DFT results

- YSr₂SbO₆ in #148: r2SCAN meta-GGA r2SCAN-calculated gap in the absence of spin-orbit effects 4.77 eV
- CoRb₂H₅ in #123: r2SCAN meta-GGA r2SCAN-calculated gap in the absence of spin-orbit effects 0.92 eV
- TiSn(PO4)2 in P21/m: r2SCAN meta-GGA r2SCAN-calculated gap in the absence of spin-orbit effects 2.22 eV
- TcPbO₄Br in #12: r2SCAN meta-GGA r2SCAN-calculated gap in the absence of spin-orbit effects 2.05 eV
- Hf₃O₃N₂ in #8: r2SCAN meta-GGA r2SCAN-calculated gap in the absence of spin-orbit effects 3.60 eV
- LiIn2S3Br in R-3m: r2SCAN meta-GGA r2SCAN-calculated gap in the absence of spin-orbit effects 2.20 eV
- C17H12Cl2N2O2Pb in P-1: r2SCAN meta-GGA r2SCAN-calculated gap in the absence of spin-orbit effects 2.68 eV
- C15H16N4O in P-1: r2SCAN meta-GGA r2SCAN-calculated gap in the absence of spin-orbit effects 3.31 eV
- Tl2YbP4O12 in I-4: r2SCAN meta-GGA r2SCAN-calculated gap in the absence of spin-orbit effects 0.09 eV
- Pa₂Ag₂BaS₇ in #139: r2SCAN meta-GGA r2SCAN-calculated gap in the absence of spin-orbit effects 0.47 eV
- SnHfK₂S₄ in #10: r2SCAN meta-GGA r2SCAN-calculated gap in the absence of spin-orbit effects 0.18 eV
- Sc₂IBr₂ in #12: r2SCAN meta-GGA r2SCAN-calculated gap in the absence of spin-orbit effects 0.56 eV
- Zn₂(BO₃)(OH)·H₂O in #1: r2SCAN meta-GGA r2SCAN-calculated gap in the absence of spin-orbit effects 3.80 eV
- SnHfCa₂O₆ in #14: r2SCAN meta-GGA r2SCAN-calculated gap in the absence of spin-orbit effects 5.10 eV
- Bi₂TeO₅ in #14: r2SCAN meta-GGA r2SCAN-calculated gap in the absence of spin-orbit effects 2.41 eV; vs observed: Bi2TeO5 (Aem2): band gap 3.21 eV
- AlInBeSe₄ in #82: r2SCAN meta-GGA r2SCAN-calculated gap in the absence of spin-orbit effects 2.15 eV